First-principles data

| compound | symmetry | system | functional | remark | result | experimental value |
|---|---|---|---|---|---|---|
| anatase TiO₂:Sb,N (2 Sb replacing Ti, 2 N replacing O, 8-formula-unit cell) | - | lowest arrangement found, stress-free, space group Pmm2, the ideal anatase cell's axes a ≤ b | r2SCAN+rVV10 | not checked against measurements | lattice constant a 3.783 Å; lattice constant b 3.816 Å; lattice constant c 9.882 Å; volume per formula unit 35.66 Å³ | - |
| lanthanum(III) oxide | P3̄m1, trigonal | A-type structure | DFT (r2SCAN) | - | lattice constant a 3.933 Å; lattice constant c 6.125 Å | a = 3.937, c = 6.13 Å (hexagonal) |
| wurtzite GaN co-doped with Zn (4.17% of cation sites) and Ge (4.17% of cation sites) | - | stress-free, one quasi-random Ga44Zn2Ge2N48 cell | DFT-PBEsol | not checked against measurements | lattice constant a 3.183 Å; lattice constant c 5.188 Å | - |
| AgCsCl₃ | I4/mmm, tetragonal | - | DFT (r2SCAN) | without dispersion, so weakly bound layers or chains may lie too far apart | lattice constant a 7.253 Å; lattice constant c 10.592 Å | a = 7.222, c = 10.824 Å (diffraction) |
| Al₀.₇₅Sc₀.₂₅N (wurtzite), Hf content 6.25% of cation sites, compensating cation vacancies 2.08% of cation sites | - | (0001) film at -2% biaxial strain, one quasi-random Al32Sc12Hf3N48 cell | r2SCAN+rVV10 | not checked against measurements | lattice constant a 3.208 Å; lattice constant c 5.037 Å | - |
| Ce-doped polar orthorhombic ZrO₂ (Pca2₁) with Ce on 25% of cation sites | - | stress-free, one quasi-random Zr24Ce8O64 cell | r2SCAN+rVV10 | the polar phase is strongly distorted | lattice constant a 5.328 Å; lattice constant b 5.173 Å; lattice constant c 5.196 Å | - |
| h-BN-like GaN with 8.33% La substitution on the cation sublattice, layers constrained to be planar | - | clamped to the wurtzite phase's (0001) plane at -2% biaxial strain, one quasi-random Ga44La4N48 cell | DFT-PBEsol | not checked against measurements | lattice constant a 3.188 Å; lattice constant c 5.841 Å | - |
| anatase-phase TiO₂ with 2 B substituted for Ti and 1 O atom removed in a cell of 8 formula units | - | lowest arrangement found, stress-free, space group P1, the ideal anatase cell's axes a ≤ b | DFT-PBEsol | not checked against measurements; the anatase cell is probably only metastable | lattice constant a 3.716 Å; lattice constant b 3.832 Å; lattice constant c 9.548 Å; volume per formula unit 33.94 Å³; largest deviation of a cell angle from 90° 3.2 degrees | - |
| charge-compensated Al/Ti co-doped polar orthorhombic HfO₂ (Pca2_1) with Al on 12.5% and Ti on 6.25% of cation sites and vacancies on 3.12% of O sites | - | stress-free, one quasi-random Hf26Al4Ti2O62 cell | r2SCAN+rVV10 | not checked against measurements; the polar phase is strongly distorted | lattice constant a 5.214 Å; lattice constant b 4.954 Å; lattice constant c 5.022 Å | - |
| HfO₂ in the polar orthorhombic Pca2_1 structure doped with Sn at 6.25% of cation sites and containing uncompensated O vacancies at 1.56% of O sites | - | stress-free, one quasi-random Hf30Sn2O63 cell | hybrid DFT (HSE06) | not checked against measurements | lattice constant a 5.262 Å; lattice constant b 5.026 Å; lattice constant c 5.072 Å | - |
| SnNi₂Lu₆ | Immm, orthorhombic | axes a < b < c | DFT (r2SCAN) | - | lattice constant a 9.125 Å; lattice constant b 9.364 Å; lattice constant c 9.830 Å | a = 9.141, b = 9.279, c = 9.71 Å (diffraction, on the paper's own axes) |
| AlAu | P2₁/m, monoclinic | - | DFT-PBEsol | - | lattice constant a 6.325 Å; lattice constant b 3.3436 Å; lattice constant c 6.3974 Å | - |
| perovskite SrTiO3 with 4 Y for Sr and 4 Al for Ti in 8 formula units | - | one quasi-random cell, stress-free, space group P1, pseudocubic axes a ≤ b ≤ c | DFT-PBEsol | not checked against measurements | lattice constant a 3.776 Å; lattice constant b 3.793 Å; lattice constant c 3.803 Å; volume per formula unit 54.47 Å³; mean bond angle at the anions that join octahedra 158.2 degrees; largest deviation of a cell angle from 90° 0.6 degrees | - |
| perovskite BaZrO3 | - | (001) film at +2% biaxial strain, space group Fmmm, pseudocubic axes a ≤ b | DFT-PBEsol | not checked against measurements; its symmetry isn't settled | lattice constant a 4.262 Å; lattice constant b 4.262 Å; lattice constant c 4.131 Å; volume per formula unit 75.02 Å³; mean bond angle at the anions that join octahedra 173.0 degrees | - |
| Hf-substituted rutile TiO₂ (1 Hf_Ti per 8-f.u. cell) | - | (101) film clamped to the lattice of SnO2, space group P1, the ideal rutile cell's axes | DFT-PBEsol | not checked against measurements; for one orientation of the dopants | lattice constant a 4.778 Å; lattice constant b 4.769 Å; lattice constant c 2.956 Å; volume per formula unit 33.63 Å³; largest deviation of a cell angle from 90° 3.0 degrees | - |
| cubic rocksalt (B1) Al₀.₆₇Sc₀.₃₃N with 12.5% indium substitution on the cation sublattice | - | stress-free, one quasi-random Al26Sc16In6N48 cell | DFT-PBEsol | not checked against measurements | lattice constant a 4.295 Å | - |